Calculated properties

Crystal  Symmetry  Method  Remark  Calculated E$_{gap}$ [eV]  experimental value
CaZnSn  P6$_{3}$mc  r²SCAN+rVV10  -  0.0  -
Rb2ThF6  P-62m  HSE  -  8.7  -
scandium oxide hydroxide  Cmc2$_{1}$  HSE  -  6.3  -
KPtTl  P4/nmm  HSE  -  0.0  -
BeScAlS$_{4}$  Pnma  r²SCANh  -  2.6  -
BaHPO$_{4}$·H$_{2}$O  P1  HSE  -  7.2  -
HfNbN2  R-3m  r²SCAN  -  0.0  -
LiCoPdF6  P42nm  r²SCAN  -  0.5  -
LiBa$_{2}$InS$_{4}$  I$\bar{4}$  HSE  -  3.3  LiBa2InS4 (P21/c): band gap 3.05 eV (diffuse reflectance)
CuZn$_{2}$AlPo$_{4}$  Pmn2$_{1}$  HSE  -  0.6  -
NbVS$_{4}$Cl$_{4}$  C2  r²SCAN+rVV10  -  1.2  -
pyrochlore LHO  -  HSE  -  6.0  La2Hf2O7 (pyrochlore, Fd-3m): optical gap 5.55 eV (film, indirect, annealed at 950 C, transmittance Tauc plot)
Lu$_{2}$H$_{2}$TeSe  Pmc2$_{1}$  HSE  -  2.1  -
Zr$_{2}$OSe$_{3}$  P2$_{1}$/m  HSE  -  1.9  -
GdBi$_{3}$O$_{6}$  P2$_{1}$/m  r²SCAN+rVV10  -  2.4  -
HfZrCl6  P31m  HSE  -  1.0  -
Th$_{3}$C$_{2}$S$_{2}$  R$\bar{3}$m  HSE  -  0.5  -
magnesium bromate  P2$_{1}$  r²SCAN  -  4.8  -
Zr$_{3}$Ta$_{2}$Si$_{3}$  P6$_{3}$/mcm  GGA-PBE  -  0.0  -
Ba$_{3}$Tb$_{8}$C$_{4}$Cl$_{14}$  P$\bar{3}$  HSE  4f levels left out  1.6  -
Na$_{2}$PtF$_{4}$  P4/mmm  HSE  -  2.8  -
K$_{3}$Ag$_{2}$Te$_{2}$Cl  R$\bar{3}$m  HSE  -  1.6  -
Cs$_{2}$SnI$_{2}$Br$_{4}$  I4/mmm  DD-r²SCANH with spin-orbit coupling  -  2.3  Cs2SnI2Br4 (alloy, Fm-3m): optical gap 1.63 eV (film, UV-vis-NIR absorption edge)
Cs$_{2}$Pt$_{3}$S$_{4}$  Fmmm  HSEsol  -  2.6  -